{"formula": "TaCl4", "sg": "C2/m", "xc": "DFT (r2SCAN)", "unit-cell edge length a [Å]": 12.223, "lattice parameter b [Å]": 6.782, "lattice parameter c [Å]": 8.395, "interaxial angle β [degrees]": 131.31, "experimental value": "a = 11.898, b = 6.775, c = 8.145 Å (diffraction cell quoted from ICSD 402406, on the paper's own axes)"}
{"formula": "GdNO5H2", "sg": "P21", "xc": "r2SCAN0", "unit-cell edge length a [Å]": 6.305, "lattice parameter b [Å]": 3.717, "lattice parameter c [Å]": 7.702, "interaxial angle β [degrees]": 96.72}
{"formula": "PtCu3", "sg": "Pm-3m", "xc": "DFT (r2SCAN)", "unit-cell edge length a [Å]": 3.690, "experimental value": "a = 3.682 Å (ordered Cu3Au type)"}
{"formula": "rock-salt TiN", "sg": "Fm-3m", "xc": "DFT-PBEsol", "unit-cell edge length a [Å]": 4.204, "experimental value": "a = 4.22 Å"}
{"formula": "Rb3Sb2Br9", "sg": "P-3m1", "xc": "MS2", "unit-cell edge length a [Å]": 7.862, "lattice parameter c [Å]": 9.723, "experimental value": "a = 7.939, c = 9.718 Å (diffraction)"}
{"formula": "cesium thiocyanate", "sg": "Pnma", "xc": "revTPSS", "unit-cell edge length a [Å]": 8.147, "lattice parameter b [Å]": 6.488, "lattice parameter c [Å]": 8.461, "experimental value": "a = 7.978, b = 6.332, c = 8.332 Å (diffraction, on the paper's own axes)"}
{"formula": "rock salt praseodymium arsenide", "xc": "DFT (r2SCAN)", "unit-cell edge length a [Å]": 6.090, "experimental value": "a = 6.01 Å (NaCl type, 298 K)"}
{"formula": "PbB4O7", "sg": "Pmn21", "xc": "r2SCAN+D4", "unit-cell edge length a [Å]": 10.825, "lattice parameter b [Å]": 4.448, "lattice parameter c [Å]": 4.238, "experimental value": "a = 10.86, b = 4.463, c = 4.251 Å (293 K, diffraction, on the paper's own axes)"}
{"formula": "La2Zr2O7", "sg": "Fd-3m", "xc": "LAK", "unit-cell edge length a [Å]": 10.909, "experimental value": "a = 10.868 Å (pyrochlore, powder, XRD Rietveld refinement)"}
{"formula": "orthorhombic barium bromide", "sg": "Pnma", "xc": "hybrid DFT (HSE06)", "unit-cell edge length a [Å]": 8.334, "lattice parameter b [Å]": 5.034, "lattice parameter c [Å]": 9.999, "experimental value": "a = 8.276, b = 4.956, c = 9.919 Å (quoted from Brackett et al., on the paper's own axes)"}
{"formula": "tetragonal AuCsBr3 perovskite", "xc": "DFT (r2SCAN)", "unit-cell edge length a [Å]": 7.805, "lattice parameter c [Å]": 11.487, "experimental value": "a = 7.787 Å (tetragonal distorted perovskite, single crystal, 298 K, single-crystal X-ray diffraction)"}
{"formula": "HfMo2", "sg": "Fd-3m", "xc": "vdW-DF3-opt2", "unit-cell edge length a [Å]": 7.523, "experimental value": "a = 7.56 Å (C15 Cu2Mg type)"}
{"formula": "CsSnI3", "sg": "Pnma", "xc": "PBE0", "remark": "it relaxed far from the starting structure", "unit-cell edge length a [Å]": 8.908, "lattice parameter b [Å]": 12.451, "lattice parameter c [Å]": 8.606, "experimental value": "a = 10.35, b = 4.763, c = 17.684 Å (300 K, X-ray diffraction, on the paper's own axes)"}
{"formula": "A-type praseodymium sesquioxide", "sg": "P-3m1", "xc": "hybrid DFT (HSE06)", "unit-cell edge length a [Å]": 3.884, "lattice parameter c [Å]": 6.086, "experimental value": "a = 3.85, c = 6 Å (powder X-ray diffraction)"}
{"formula": "gamma'-molybdenum monocarbide", "sg": "P63/mmc", "xc": "AM05", "unit-cell edge length a [Å]": 2.978, "lattice parameter c [Å]": 10.620, "experimental value": "a = 2.932, c = 10.97 Å (γ', TiAs type, 298 K)"}
{"formula": "BiSbTeSe2", "sg": "R3m", "xc": "revPBE", "remark": "it relaxed far from the starting structure", "unit-cell edge length a [Å]": 4.244, "lattice parameter c [Å]": 38.774, "experimental value": "a = 4.16, c = 29.41 Å (powder XRD of crushed crystals)"}